Computed values

With GGA-PBE, we obtain for O₈SnZr₃ [I4̄2m] an atomic volume of 11.7 Å3/atom.

With GGA-PBEsol, we obtain for Al2Cu [C2/m] an atomic volume of 14.4 Å3/atom. Experiment gives Al2Cu (I4/mcm) a volume of 14.96 Å³/atom (diffraction).

Calculations on Mo₃TaW₂ [Cmm2] with GGA-PBEsol yield an atomic volume of 15.8 Å3/atom.

With SevenNet-0 (machine-learned potential), we obtain for alpha-quartz-type BeF₂ an atomic volume of 12.1 Å3/atom. Measurements on it find a volume of 11.21 Å³/atom (100 K, diffraction).

With GGA-PBE, we obtain for tetragonal Si₂W [I4/mmm] an atomic volume of 13.7 Å3/atom. When it is measured, the volume is 13.48 Å³/atom (diffraction).

With GGA-PBEsol, we obtain for CdMgS₂ [P3m1] an atomic volume of 23.6 Å3/atom.

Calculations on rock-salt ScN [Fm-3m] with GGA-PBEsol yield an atomic volume of 11.2 Å3/atom. As measured, it has a volume of 10.94 Å³/atom (diffraction).

With GGA-PBEsol, we obtain for CdMg₂O₆Zn₃ [R3] an atomic volume of 12.4 Å3/atom.

With PET-OMat-S (machine-learned potential), we obtain for Al₇Co [P2/m] an atomic volume of 15.1 Å3/atom.

Calculations on Sc2InGa3Al6P12 [P1] with GFN1-xTB (tight binding) yield an atomic volume of 21.7 Å3/atom.

Calculations on zinc-blende BiGa with vdW-DF-cx yield an atomic volume of 32.9 Å3/atom.

Calculations on BaO₆PbTi₂ [R3m] with GGA-PBEsol yield an atomic volume of 12.5 Å3/atom.

With PBE+D3(BJ), we obtain for 1T-Se₂Sn [P3̄m1] an atomic volume of 25.5 Å3/atom. In the lab, it shows a volume of 25.73 Å³/atom (diffraction).

With PET-OMat-S+D3(BJ) (machine-learned potential), we obtain for BiSb₃Se₂Te₄ [Pm] an atomic volume of 30.4 Å3/atom.

Calculations on GeO₄Si [P2₁] with MACE-MPA-0 (machine-learned potential) yield an atomic volume of 16.5 Å3/atom.

Calculations on Al₃BP₄ [Cc] with GFN1-xTB (tight binding) yield an atomic volume of 19.0 Å3/atom.